DFT-PBEsol gives LiCoAl2 (Fm-3m) an electronic DOS in a window of about ±0.2 eV centered on the Fermi energy of 0.554 states/eV per atom and an average Fermi velocity of 5.203 10⁵ m/s.
PET-MAD-S 1.6 (machine-learned potential) predicts that Ba8NBi4F (C2/m) (remark: without LO-TO splitting) has an ω_max(Γ) of 400 cm-1.
DFT-r2SCAN predicts that Mg3FeNi8O16 (R3m) has a net spin moment of 0.50 μB per atom.
DFT (LDA) gives Na2Pt (P63/mmc) (+1% (10-10) biaxial strain) a lowest optical phonon frequency at Γ (imaginary shown as negative) of -51.20 cm-1.
revPBE gives a sheet of HfSnSeS3 (+1.6% uniaxial strain in its plane, at right angles to a shortest lattice vector) a conduction band minimum below the vacuum level of 6.09 eV.
DFT-PBEsol gives BiFeO3 (R3c) (+1.5% biaxial strain in the (0001) plane) (remark: not the ground state) an electronic DOS in a window of about ±0.2 eV centered on the Fermi energy of 0.622 states/eV per atom, a spin polarisation of the electronic states near the Fermi level of -59.85 %, a largest local spin magnetic moment μ_spin of 2.888 μB, a strain energy per atom of 3.808 meV per atom and an average in-plane stress (σxx + σyy)/2 (tensile > 0) of 3.748 GPa. Experimentally, unstrained BiFeO3 (rhombohedrally distorted perovskite, R3c) has an ordered moment of 4.11 μB (single crystal, for Fe).
DFT-PBEsol predicts that In4NPAs2 (Cm) (+0.8% (001) biaxial strain) has a calculated bandgap of 0.00 eV.
LAK predicts that AlB5N6 (Cm) (remark: doubtful) has an electron band mass of 0.52 mₑ.
SevenNet-0 (machine-learned potential) gives Pb5S3Te2 (I4/mmm) a heat of formation of -0.47 eV/atom.
rev-vdW-DF2 gives Sn7CdO8 (Cm) a volumetric mass density of 6.402 g/cc, an average nearest-neighbor distance of 2.170 Å, a lattice parameter a of 5.188 Å, a cell length b of 4.578 Å, a c of 23.47 Å and a conventional unit-cell parameter β of 94.39 °.
PBE+D3(BJ) gives ordered W0.25Mo0.75S0.5Se1.5 (Cm) (-3% (100) biaxial strain) a hole conductivity effective mass (directional harmonic mean) of 1.314 mₑ, a strain energy per atom of 27.22 meV per atom and an average in-plane stress (σxx + σyy)/2 (tensile > 0) of -7.957 GPa.
PET-OMat-S (machine-learned potential) predicts that ordered YPt4Ga0.5Al0.5 (Cmmm) has a bulk modulus B of 161 GPa.